rhombohedral NaScTe$_{2}$ [#166] was studied in HSE, where its calculated lowest direct band-gap energy E$_{dir}$ equals 2.173 eV and its median of the energy distribution of optical transitions equals 4.644 eV. Föppl-structure LiO was studied in QSGW, where its calculated lowest direct band-gap energy E$_{dir}$ equals 7.450 eV. Experiment gives LiO (P63/mmc) an optical gap of 3.0 eV (powder, 295 K, UV/Vis diffuse reflectance). Within r2SCAN-L, orthorhombic Mg$_{3}$S$_{2}$Te [#71] is found to have a calculated lowest direct band-gap energy E$_{dir}$ of 1.397 eV. Within r2SCAN+D4, B8 BaO ((10-10)-plane biaxial strain: -3%, cell clamped out of plane) is found to have a calculated lowest direct band-gap energy E$_{dir}$ of 2.828 eV. Experimentally, unstrained BaO (NaCl type, Fm-3m) has a smallest direct gap of 3.98 eV (single crystal, 2 K, direct gap at X point). Within HSE, Mg6GeO8 [Fm-3m] is found to have a calculated lowest direct band-gap energy E$_{dir}$ of 6.244 eV. hexagonal CsPbCO$_{3}$H [#187] (at 3 GPa) was studied in r²SCAN, where its calculated lowest direct band-gap energy E$_{dir}$ equals 1.371 eV. Within HSE06+D3(BJ), Ca6SO2Br6 [P-31m] (on the lattice of Ca6SO2Cl6) is found to have a calculated lowest direct band-gap energy E$_{dir}$ of 4.652 eV, a hole eff. mass (directional harmonic avg.) of 0.618 mₑ, a Hill shear modulus of 27.54 GPa, an E$_{VRH}$ of 71.47 GPa, a C$_{11}$ of 96.30 GPa and a C$_{12}$ of 40.60 GPa. Within r2SCAN+D3(BJ), monoclinic TiSeS$_{4}$ [#10] (keeping the ZrSeS$_{4}$ lattice) is found to have a calculated lowest direct band-gap energy E$_{dir}$ of 0.729 eV. SO2 [Aea2] (at 0.5 GPa) was studied in PBEsol+D3(BJ), where its calculated lowest direct band-gap energy E$_{dir}$ equals 3.443 eV. cubic ZrMnIrGe [#216] was studied in HSE, where its calculated lowest direct band-gap energy E$_{dir}$ equals 1.800 eV, its Hill shear modulus equals 105.8 GPa, its E$_{VRH}$ equals 272.5 GPa, its C$_{11}$ equals 351.1 GPa, its C$_{12}$ equals 145.3 GPa and its C$_{44}$ equals 107.8 GPa. Cd2Zn3Se3Te2 [R3m] (at 2 GPa) was studied in LAK, where its calculated lowest direct band-gap energy E$_{dir}$ equals 0.688 eV. cubic Cs$_{2}$TlBiCl$_{6}$ [#225] was studied in rSCAN, where its calculated lowest direct band-gap energy E$_{dir}$ equals 2.340 eV. trigonal Cd$_{2}$Be$_{4}$Se$_{3}$Te$_{3}$ [#156] was studied in LDA, where its calculated lowest direct band-gap energy E$_{dir}$ equals 0.412 eV. Within GW (G0W0 from r2SCAN), Ga4B3As7 [R3m] (+2% biaxial strain in the (0001) plane, other dimensions held) is found to have a calculated lowest direct band-gap energy E$_{dir}$ of 0.778 eV. tetragonal AuGaSe$_{2}$ [#84] was studied in M06-SX, where its calculated lowest direct band-gap energy E$_{dir}$ equals 4.036 eV and its median of the energy distribution of optical transitions equals 7.038 eV. Within HSE, Y4Ag4Se3STe4 [Pm] (+3.6% shear strain between [001] and [010]) is found to have a calculated lowest direct band-gap energy E$_{dir}$ of 2.268 eV, a hole eff. mass (directional harmonic avg.) of 0.655 mₑ, a strain energy of 2.479 meV per atom and a shear stress σ$_{s}$ of 0.810 GPa. rhombohedral CdTe [#160] was studied in HSE, where its calculated lowest direct band-gap energy E$_{dir}$ equals 1.531 eV, its Hill shear modulus equals 14.56 GPa, its E$_{VRH}$ equals 38.89 GPa, its C$_{11}$ equals 60.38 GPa, its C$_{12}$ equals 31.61 GPa and its C$_{13}$ equals 25.69 GPa. Experiment gives CdTe (F-43m) a shear modulus of 14.2 GPa and a Young's modulus of 37.3 GPa. Experiment gives CdTe (zinc blende, F-43m) a band gap of 1.5 eV. Within HSE, wurtzite GaAs [#186] (shear strain of +1.8% between the [0001] and [1-100] directions) is found to have a calculated lowest direct band-gap energy E$_{dir}$ of 1.319 eV, a median of the energy distribution of optical transitions of 4.736 eV, a strain energy of 0.904 meV per atom and a shear stress σ$_{s}$ of 0.703 GPa. Experimentally, unstrained GaAs (sphalerite, F-43m) has a band gap of 1.43 eV (at Γ). Within HSE06@PBE, HfZr3O8 [P1] (+1.5% biaxial strain in the (001) plane, other dimensions held) is found to have a calculated lowest direct band-gap energy E$_{dir}$ of 6.057 eV. Within HSE06+D3(BJ), triclinic C$_{10}$H$_{4}$Cl$_{5}$NO$_{2}$S [#2] (-1% [001] uniaxial strain) is found to have a calculated lowest direct band-gap energy E$_{dir}$ of 3.342 eV, a strain energy of 0.003 meV per atom and a σ$_{uniaxial}$ (tensile > 0) of -0.112 GPa. ZnO [F-43m] (+2.25% shear strain between [110] and [001]) was studied in DD-RSH-CAM (remark: doubtful: differences from other cells or methods may come from unequal k-meshes, smearings or other settings), where its calculated lowest direct band-gap energy E$_{dir}$ equals 3.178 eV and its median of the energy distribution of optical transitions equals 10.27 eV. As measured, unstrained ZnO (zinc blende, F-43m) has a band gap of 3.27 eV. Within LC-ωPBE, rhombohedral Sn$_{2}$BiNbO$_{6}$ [#146] (+3% [11-20] uniaxial strain) is found to have a calculated lowest direct band-gap energy E$_{dir}$ of 7.937 eV. orthorhombic Cs$_{4}$Ag$_{2}$PAs [#38] was studied in revPBE0, where its calculated lowest direct band-gap energy E$_{dir}$ equals 2.394 eV. Within r2SCAN+rVV10, monoclinic benzene (C$_{6}$H$_{6}$) (at 4 GPa) is found to have a calculated lowest direct band-gap energy E$_{dir}$ of 4.351 eV. orthorhombic MgCdZnHgTe$_{4}$ [#25] (+1% [010] uniaxial strain) was studied in PBEsol+D3, where its calculated lowest direct band-gap energy E$_{dir}$ equals 0.712 eV. Within HSE06+D3, orthorhombic SeOF$_{2}$ [#29] is found to have a calculated lowest direct band-gap energy E$_{dir}$ of 5.625 eV. monoclinic MgCd$_{3}$Se$_{4}$ [#11] (keeping the MgCd$_{3}$S$_{4}$ lattice) was studied in HSE, where its calculated lowest direct band-gap energy E$_{dir}$ equals 0.936 eV. Within TM, tetragonal MgCd$_{6}$ZnS$_{8}$ [#111] is found to have a calculated lowest direct band-gap energy E$_{dir}$ of 1.538 eV. trigonal Pb$_{3}$SeTe$_{2}$ [#164] was studied in HSE, where its calculated lowest direct band-gap energy E$_{dir}$ equals 0.960 eV. Within HSE, cubic Pb$_{3}$ZnS$_{4}$ [#215] (keeping the Pb$_{3}$ZnSe$_{4}$ lattice) is found to have a calculated lowest direct band-gap energy E$_{dir}$ of 2.116 eV and a median of the energy distribution of optical transitions of 5.041 eV. Within HSE, orthorhombic Li$_{2}$HgGeS$_{2}$Se$_{2}$ [#42] (+1% biaxial strain parallel to (001)) is found to have a calculated lowest direct band-gap energy E$_{dir}$ of 2.080 eV, a strain energy of 0.883 meV per atom and an average in-plane normal stress (+ tensile, − compressive) of 0.609 GPa. Within r2SCANh, hexagonal CaPdO$_{3}$ [#186] is found to have a calculated lowest direct band-gap energy E$_{dir}$ of 3.086 eV.